Calculated properties

Compound, Symmetry, Functional, Remark, Result, lab value
La4SnSb2, I-42d, DFT-r2SCAN, the magnetic order is undecided, highest magnetic moment on any atom 0.16 Bohr magnetons; saturation magnetization 0.08 T; abs(P(E_F)) 15 %; FM stabilisation energy against the most favourable competing order 1 meV per magnetic atom, -
Sr13Pd2, No. 2, r2SCAN+rVV10, -, highest magnetic moment on any atom 0.05 Bohr magnetons; saturation magnetization 0.02 T; abs(P(E_F)) 1 %, -
NiPt2, P63/mmc, DFT-r2SCAN, -, highest magnetic moment on any atom 1.16 Bohr magnetons; saturation magnetization 0.00 T; abs(P(E_F)) 0.00 %; FM stabilisation energy against the most favourable competing order -12 meV per magnetic atom, -
FeCoSn2, No. 10, DFT-r2SCAN, -, highest magnetic moment on any atom 2.83 Bohr magnetons; saturation magnetization 0.00 T; abs(P(E_F)) 0.00 %; FM stabilisation energy against the most favourable competing order -23 meV per magnetic atom, -
Ca2Os2O7, Fd-3m, r2SCAN+U, -, highest magnetic moment on any atom 1.33 Bohr magnetons; saturation magnetization 0.00 T; FM stabilisation energy against the most favourable competing order -154 meV per magnetic atom, -
AgCo2O4, No. 227, DFT-r2SCAN, -, highest magnetic moment on any atom 0.23 Bohr magnetons; saturation magnetization 0.16 T; FM stabilisation energy against the most favourable competing order 21 meV per magnetic atom, -
Pd7RhS8, No. 6, DFT-r2SCAN, -, highest magnetic moment on any atom 0.58 Bohr magnetons; saturation magnetization 0.00 T; FM stabilisation energy against the most favourable competing order -18 meV per magnetic atom, -
LiFeIr3Al, No. 156, DFT-r2SCAN, -, highest magnetic moment on any atom 3.25 Bohr magnetons; saturation magnetization 0.00 T; abs(P(E_F)) 0.00 %; FM stabilisation energy against the most favourable competing order -121 meV per magnetic atom, -
cubic BaFeO3, -, r2SCAN+U, -, highest magnetic moment on any atom 3.60 Bohr magnetons; saturation magnetization 0.75 T; abs(P(E_F)) 62 %; FM stabilisation energy against the most favourable competing order 30 meV per magnetic atom, "saturation moment per atom = 0.7 μB (cubic perovskite, powder, in a saturating field, magnetisation)"
Ti3VO6, No. 146, DFT-r2SCAN, -, highest magnetic moment on any atom 1.79 Bohr magnetons; saturation magnetization 0.11 T; abs(P(E_F)) 100 %; FM stabilisation energy against the most favourable competing order 62 meV per magnetic atom, -
Mn2RhAg, No. 123, DFT-r2SCAN, -, highest magnetic moment on any atom 3.98 Bohr magnetons; saturation magnetization 0.00 T; abs(P(E_F)) 0.00 %; FM stabilisation energy against the most favourable competing order -133 meV per magnetic atom, -
Mn4GeAs3, No. 221, DFT-r2SCAN, -, highest magnetic moment on any atom 3.96 Bohr magnetons; saturation magnetization 1.25 T; abs(P(E_F)) 60 %; FM stabilisation energy against the most favourable competing order 37 meV per magnetic atom, -
MnF2, Fm-3m, r2SCAN+U, -, highest magnetic moment on any atom 4.40 Bohr magnetons; saturation magnetization 0.00 T; FM stabilisation energy against the most favourable competing order -7 meV per magnetic atom, "MnF2 (rutile, P42/mnm): ordered moment = 5 μB (for Mn)"
BaGd7Sc8HO15, No. 8, DFT-r2SCAN, the magnetic order is undecided, highest magnetic moment on any atom 6.87 Bohr magnetons; saturation magnetization 0.14 T; FM stabilisation energy against the most favourable competing order -4 meV per magnetic atom, -
MnGeF8, No. 12, r2SCAN+rVV10, -, highest magnetic moment on any atom 2.30 Bohr magnetons; saturation magnetization 0.00 T; FM stabilisation energy against the most favourable competing order -1.1 meV per magnetic atom, -
CaCo7Si3, I4/mmm, DFT-r2SCAN, the magnetic order is undecided, highest magnetic moment on any atom 2.23 Bohr magnetons; saturation magnetization 0.04 T; abs(P(E_F)) 17 %; FM stabilisation energy against the most favourable competing order -2 meV per magnetic atom, -
U5Si4, P6/mmm, DFT-r2SCAN, -, highest magnetic moment on any atom 2.38 Bohr magnetons; saturation magnetization 0.00 T; abs(P(E_F)) 0.00 %; FM stabilisation energy against the most favourable competing order -11 meV per magnetic atom, -
NaZr4N6, No. 63, DFT-r2SCAN, -, highest magnetic moment on any atom 0.59 Bohr magnetons; saturation magnetization 0.00 T; FM stabilisation energy against the most favourable competing order -18 meV per magnetic atom, -
Ti3V2Si3, No. 193, DFT-r2SCAN, -, highest magnetic moment on any atom 0.73 Bohr magnetons; saturation magnetization 0.00 T; abs(P(E_F)) 0.00 %; FM stabilisation energy against the most favourable competing order -16 meV per magnetic atom, -
Lu3Si2, No. 127, DFT-r2SCAN, the magnetic order is undecided, highest magnetic moment on any atom 0.05 Bohr magnetons; saturation magnetization 0.03 T; abs(P(E_F)) 1 %; FM stabilisation energy against the most favourable competing order 0.0 meV per magnetic atom, -
Co3Ir2, No. 12, DFT-r2SCAN, -, highest magnetic moment on any atom 2.09 Bohr magnetons; saturation magnetization 1.31 T; abs(P(E_F)) 49 %; FM stabilisation energy against the most favourable competing order 27 meV per magnetic atom, -
Y5Rh2Bi, No. 140, DFT-r2SCAN, the magnetic order is undecided, highest magnetic moment on any atom 0.04 Bohr magnetons; saturation magnetization 0.02 T; abs(P(E_F)) 4 %, -
Y11CuW12O48, No. 12, r2SCAN+U, the magnetic order is undecided, highest magnetic moment on any atom 0.44 Bohr magnetons; saturation magnetization 0.05 T; FM stabilisation energy against the most favourable competing order 0.0 meV per magnetic atom, -
Ti8Fe8Co15, No. 216, DFT-r2SCAN, -, highest magnetic moment on any atom 3.13 Bohr magnetons; saturation magnetization 1.26 T; abs(P(E_F)) 37 %; FM stabilisation energy against the most favourable competing order 40 meV per magnetic atom, -